Task: estimate the DFT (PBEsol) result for PrFe2Ge2 (I4/mmm) (strained +2.25% in shear between [100] and [001]) (remark: doubtful).
Answer: density of states within about 0.2 eV of the Fermi level 1.414 states/eV per atom, spin polarisation near the Fermi level 61.03 %, largest spin moment on one atom 1.881 μB and energy relative to the unstrained cell 1.848 meV/atom

Q: What does DFT (PBE) give for Pb2BiTaO6 (Pmm2) (remark: doubtful: it includes the strain energy of another functional's geometry)?
A: The energy of formation is -1.66 eV per atom.

Q: What does EAM (force field) give for CoAg (R-3m) (at 6 GPa)?
A: The volume is 13.8 Å³ per atom.

Q: What does MACE-MPA-0 (machine-learned potential) give for InGa2Al3N6 (P3m1) (+3.38% shear strain between [1-100] and [0001])?
A: The energy relative to the unstrained cell is 3.023 meV/atom and the shear stress is 2.406 GPa.

Q: What does r2SCAN meta-GGA give for ScNbO4 (P-4m2)?
A: The theoretical smallest direct gap is 2.572 eV.
Experimentally, ScNbO4 (P2/c) has an optical gap of 4.8 eV (from a fit with excitons, not a Tauc plot, at room temperature, by diffuse reflectance, on a powder).

Q: What does DFT-LDA give for a sheet of HfSSe (+0.75% biaxial strain in its plane)?
A: The hole mass (harmonic mean over directions) is 0.185 m_e, the energy relative to the unstrained cell is 1.078 meV/atom and the mean in-plane stress, positive in tension is 0.686 N/m.

Q: What does r2SCAN meta-GGA give for TlGaPAs (P3m1) (remark: doubtful)?
A: The density of states within about 0.2 eV of the Fermi level is 0.019 states/eV per atom.

Q: What does PET-OMat-S (machine-learned potential) give for wurtzite InSb?
A: The bulk modulus is 40 GPa.
Measurements on InSb (zincblende, F-43m) find a bulk modulus of 47.4 GPa.

Task: estimate the DFT (PBEsol) result for LaFeNi4 (P-6m2) (-1.2% biaxial strain parallel to (11-20)).
Answer: density of states within about 0.2 eV of the Fermi level 1.018 states/eV per atom, spin polarisation near the Fermi level -54.59 %, largest spin moment on one atom 2.518 μB, energy relative to the unstrained cell 3.324 meV/atom and mean in-plane stress, positive in tension -3.140 GPa
Experimentally, unstrained LaFeNi4 (alloy, P6/mmm) has an ordered moment of 2.11 μB (for Fe, 20 K, neutron powder diffraction).

Q: What does CHGNet 0.3.0 (machine-learned potential) give for rock-salt GaN?
A: The volume is 9.8 Å³ per atom.
Experimentally, GaN (P63mc) has a volume of 11.52 Å³/atom (diffraction).

Task: estimate the r2SCAN meta-GGA result for TaNb4CN4 (Amm2) (strained +0.75% in shear between [010] and [100]).
Answer: mean distance to the nearest neighbour 2.221 Å, shortest distance from Ta to its first shell of neighbours 2.195 Å and longest distance from Ta to its first shell of neighbours 2.236 Å

Task: estimate the SCAN result for a sheet of WSeS (remark: doubtful).
Answer: electron affinity 3.70 eV

Task: estimate the DFT-LDA result for GaBP2 (R3m) (remark: doubtful: it includes the strain energy of another functional's geometry).
Answer: energy of formation -0.16 eV per atom

Q: What does DFT (PBEsol) give for In4TeSeS2 (Pm)?
A: The lowest optical phonon at the zone centre (negative if imaginary) is 34.38 cm⁻¹.

Task: estimate the HSEsol result for PbAl2TiO6 (P4/mmm) (in the PbAl2HfO6 lattice).
Answer: theoretical smallest direct gap 1.774 eV

Q: What does DFT (PBEsol) give for Al8P3As5 (Pm) (-3.6% uniaxial deformation along [001]) (remark: without LO-TO splitting)?
A: The top optical phonon is 450 cm⁻¹.